DFT results

Task: estimate the DFT (LDA) result for a neutral Si antisite on the Sn site (next to 1 Si and 3 Sn) in hexagonal Sn$_{2}$GeSi in P6$_{3}$mc, No. 186 (periodic cell with 32 atoms).
Answer: DOS within ~0.4 eV of E$_{F}$ 0.229 states/eV per atom

Q: What does HSEsol give for the tetragonal IrSn$_{4}$ (100) surface in P4/nbm, No. 125 (6.3 Å slab)?
A: The theoretical band gap is 0.00 eV.
As measured, bulk IrSn4 (I41/acd) has a band gap of 0 eV (a metal, no gap).

Task: estimate the r²SCAN+SOC result for the (100) surface of Hf2Zr2Nb3N7 in C2/m (9.9 Å film) (remark: doubtful: it includes the strain energy of another functional's geometry).
Answer: specific surface energy 2.12 J m-2

Q: What does revTPSS give for orthorhombic Mg$_{2}$LaPt$_{2}$ in Fmmm, No. 69?
A: The theoretical band gap is 0.00 eV.

Task: estimate the DFT-r2SCAN result for a neutral Li antisite on the Na site in tetragonal K$_{2}$NaLiTe$_{2}$ in P$\bar{4}$m2, No. 115 (periodic cell with 48 atoms).
Answer: theoretical widest band gap in the vicinity of the Fermi level 2.823 eV and theoretical energy gap between occupied and unoccupied states 2.823 eV

Q: What does DFT-PBEsol give for Ag substituting for Al (site 3 of 4) in NbMoCoAl9 in P312 (1 in 27)?
A: The substitution energy is 0.99 eV.

Q: What does DFT-r2SCAN give for Ag substituting for Pt (site 2 of 2) in Ti2MnFePt2Ga2 in P-4m2 (1 in 8) (remark: doubtful)?
A: The DOS within ~0.4 eV of E$_{F}$ is 0.681 states/eV per atom, the near-E$_{F}$ spin polarization is -24.20 %, the total spin moment per cell is 19.02 Bohr magnetons and the highest spin magnetic moment among all atomic sites is 3.907 Bohr magnetons.

Q: What does HISS+SOC give for the (100) surface of Cs2SnCl3Br in I4mm (13.7 Å film)?
A: The VBM depth below vacuum is 5.14 eV.

Task: estimate the SG4 result for the orthorhombic Ti$_{5}$Pd (100) surface in Cmmm, No. 65 (4.4 Å slab).
Answer: DOS within ~0.2 eV of E$_{F}$ 2.044 states/eV per atom

Task: estimate the AM05 result for the (110) surface of MgZrZn2 in Fm-3m (16.1 Å film).
Answer: work function Φ 3.58 eV

Q: What does BEEF-vdW give for the tetragonal MgSc$_{5}$Zn$_{4}$ (101) surface in P4/mmm, No. 123 (9.7 Å slab)?
A: The DOS within ~0.2 eV of E$_{F}$ is 1.265 states/eV per atom.

Task: estimate the SevenNet-0+D3(BJ) (machine-learned potential) result for a neutral Ti-site vacancy (site 4 of 4) in rhombohedral Ti$_{4}$Pt$_{4}$GeSi$_{3}$ in R3m, No. 160 (36 atoms per supercell, pure elements as reference).
Answer: E$_{form}$ 2.19 eV

Q: What does DFT-PBEsol give for a neutral Zn antisite on the Br site in a sheet of ZnBr$_{2}$ (zinc bromide) (periodic cell with 36 atoms) (remark: doubtful)?
A: The VBM depth below vacuum is 4.91 eV.

Q: What does DFT-r2SCAN give for BaPtZnIn in R3m?
A: The cell parameter a is 4.506 Å, the unit-cell parameter c is 18.20 Å, the density is 7.983 g/cc, the average nearest-neighbor distance is 2.884 Å and the closest atom–atom distance is 2.602 Å.

Task: estimate the DFT-PBEsol result for Au replacing Hf in tetragonal HfNi$_{2}$Si$_{2}$ in I4/mmm, No. 139 (site fraction 1/5).
Answer: substitution energy 3.92 eV

Task: estimate the vdW-DF-cx result for Mn substituting for Sb (5-fold site) in stibnite Sb2S3 in Pnma (1 in 16).
Answer: total spin moment per cell 4 Bohr magnetons and highest spin magnetic moment among all atomic sites 3.525 Bohr magnetons

Task: estimate the DFT-r2SCAN result for orthorhombic Nb$_{3}$VMo$_{2}$Si$_{2}$ in Pmm2, No. 25.
Answer: bulk modulus K 216 GPa

Task: estimate the DFT (LDA) result for tetragonal CaNi$_{4}$Sn$_{6}$ in I$\bar{4}$2m, No. 121 (remark: doubtful: it includes the strain energy of another functional's geometry).
Answer: formation energy from the elements -0.35 eV/atom

Task: estimate the PET-OMat-S (machine-learned potential) result for a neutral interstitial C atom in rhombohedral Ca$_{2}$Pd$_{3}$Au in R$\bar{3}$m, No. 166 (24 atoms per supercell, pure elements as reference).
Answer: E$_{form}$ 2.13 eV

Q: What does DFT (LDA) give for a slab model of the (001) surface of Ti$_{2}$As (ca. 14 Å thick)?
A: The work function Φ is 3.47 eV.

Task: estimate the PET-MAD-S 1.6 (machine-learned potential) result for a neutral Ru-site vacancy (next to 8 Ru and 4 W) in tetragonal W$_{2}$Ru$_{5}$Ir in I4/mmm, No. 139 (32 atoms per supercell, pure elements as reference).
Answer: E$_{form}$ 2.50 eV

Task: estimate the PET-OMat-S (machine-learned potential) result for Ba substituting for Sr in Sr2TiRuO6 in Fm-3m (1 in 8).
Answer: substitution energy 0.37 eV

Task: estimate the r²SCAN+D3(BJ) result for monoclinic TiHfZrTaSe$_{8}$ in P2/m, No. 10.
Answer: average distance between Hf and its 6 nearest neighbours 2.645 Å and average distance between Zr and its 6 nearest neighbours 2.662 Å

Task: estimate the DFT-PBEsol result for rhombohedral Y$_{2}$Ir$_{3}$Rh in R$\bar{3}$m, No. 166.
Answer: formation energy from the elements -0.78 eV/atom